Computed values

Sr3Zn3Cd2InGa6 [#5] by PBEsol (remark: doubtful) -> formation energy referenced to the Imm2 phases of SrZnInGa2 and SrZnCdGa2 -1.059 meV/atom
Hf2Ti4In3 [C2/m], neutral In-on-Ti antisite (next to 2 Hf, 4 In and 6 Ti), 27-atom cell, from the pure elements by r2SCAN+SOC (remark: doubtful: it includes the strain energy of another functional's geometry) -> defect formation energy -0.1 eV
Y2MnAsO8 [I-4m2] by PBEsol -> largest local magnetic moment (spin contribution) 1.432 μ_B
MgSnGe2O6 [#146] by r2SCAN+rVV10 -> formation energy per atom -1.9 eV/atom
YNiSn [#189] by PET-OMat-S (machine-learned potential) -> average volume per atom 20 Å^3/atom [measured: YNiSn (Pnma): volume 20.30 Å³/atom (diffraction)]
MgVO3 [Cmcm], Ga substituting for V, 1 in 6 by DD-PBE0 -> calculated largest gap near E_F 2.567 eV, calculated gap between the highest occupied and lowest unoccupied levels 0.952 eV, cell spin magnetic moment 4 μ_B, largest local magnetic moment (spin contribution) 0.792 μ_B
pyrochlore lanthanum zirconium oxide, Mn atom occupying a Zr lattice site, 1/8 substitution by DD-RSH-CAM -> calculated largest gap near E_F 4.510 eV, calculated gap between the highest occupied and lowest unoccupied levels 4.510 eV, cell spin magnetic moment 3 μ_B, largest local magnetic moment (spin contribution) 3.388 μ_B
MgCd2Zn5O8 [#6], neutral missing O atom (site 3 of 8), 32-atom host supercell by AK13 -> calculated largest gap near E_F 2.118 eV, calculated gap between the highest occupied and lowest unoccupied levels 2.118 eV